With DFT (LDA), we obtain for Ga2AlPAs2 in P3m1 (biaxial ε_∥ = +0.75%, (11-20) plane) a hole effective mass m_h* harmonically averaged over directions of 0.138 mₑ, a strain-induced change in total energy of 1.268 meV atom⁻¹ and an average of the two in-plane principal stresses (tension taken as positive) of 1.251 GPa.

Calculations on Fe2Pt2PdNi3 in Pmm2 with PET-OMat-S (machine-learned potential) yield a lowest zone-center optical phonon frequency (negative if imaginary) of 90.45 cm⁻¹.

With PBE0@PBE, we obtain for a 2D form of ordered Ge0.5Sn0.5Se2 (+1.6% in-plane biaxial strain) an EA of 5.25 eV.

Calculations on AgCuBr2 in R3m (+0.75% axial strain in the [0001] direction) with DFT-PBE yield a ⟨ε_⊥⟩ of -0.319 %.

When PbSe (Fm-3m) is measured, the Poisson's ratio is 0.27 (polycrystal, PECS sintered), the longitudinal speed of sound is 3220 m/s, or 3.22 km/s (NaCl type), the transverse speed of sound is 1750 m/s (300 K, ultrasonic pulse-echo) and the Debye temperature is 138 K (cubic, single crystal). Calculations on rock-salt lead selenide with DFT-PBEsol yield a VRH Poisson's ratio of 0.263, a polycrystalline longitudinal sound velocity of 3.358 km s⁻¹, a transverse acoustic velocity v_T in polycrystalline form of 1.904 km s⁻¹ and a Debye temperature Θ_D from the average sound velocity of 206.5 K.

With DFT (LDA), we obtain for Ta2Nb2C3Si in R3m (+0.75% uniaxial strain along [0001]) a density of states N(E) averaged over approximately E_F ± 0.2 eV of 0.514 states/eV per atom, a strain-induced change in total energy of 0.580 meV atom⁻¹ and an axial stress under uniaxial loading (tensile positive) of 2.161 GPa.

In the lab, Si (Fd-3m) shows a highest zone-centre phonon of 521 cm⁻¹ (at room temperature, by Raman spectroscopy). Calculations on diamond cubic Si in Fd-3m with DFT (r2SCAN) (remark: without LO-TO splitting) yield a top zone-centre optical mode of 519 cm⁻¹.

With DFT-PBE, we obtain for TaSi3C2Ge2 in Pm (+1.6% strain along [100], no Poisson relaxation) an avg. NN distance r_NN of 2.064 Å, a shortest bond length from C to its first coordination sphere of 1.827 Å and a distance from C to its farthest first-shell neighbor of 1.894 Å.

With DFT (LDA), we obtain for tetragonal tungsten(VI) oxide in P4/nmm (biaxial ε_∥ = -1.6%, (001) plane) (remark: without LO-TO splitting) a top zone-centre optical mode of 1119 cm⁻¹.

Calculations on ordered Cd0.25Hg0.75Te in P-4m2 (+1.5% [100]/[001] shear strain) with PET-OMat-S (machine-learned potential) yield a lowest zone-center optical phonon frequency (negative if imaginary) of 25.18 cm⁻¹.

Calculations on BaSrHf2O6 in P4/mmm (-2% uniaxial strain along [010]) with DFT (r2SCAN) yield a calculated direct band gap of 4.261 eV.

Calculations on a 2D form of ordered GeS0.5Se0.5 with PET-MAD-S 1.6 (machine-learned potential) (remark: doubtful: it relaxed to a cell whose proportions differ from the given one's by over 8%; without LO-TO splitting) yield a top zone-centre optical mode of 319 cm⁻¹.

With DFT-PBEsol, we obtain for ordered In0.5Al1.5O3 in R3 a volume per atom of 9.5 Å^3/atom.

Calculations on Rb4GaVF12 in P-3m1 (+3% uniaxial strain along [0001]) with r2SCAN+D3(BJ) yield a strain-induced change in total energy of 0.855 meV atom⁻¹ and an axial stress under uniaxial loading (tensile positive) of 0.530 GPa.

With MACE-MPA-0 (machine-learned potential), we obtain for Ni3In3Sn2 in Pmm2 an E_f of 0.04 eV/atom.

With DFT-PBEsol, we obtain for LiAgSb2O6 in R32 a D_calc of 6.644 g/cm³, an avg. NN distance r_NN of 2.029 Å, a cell parameter a of 5.392 Å, a lattice constant c of 13.53 Å and an average nearest-neighbor distance at the 6-coordinate Sb site of 2.008 Å.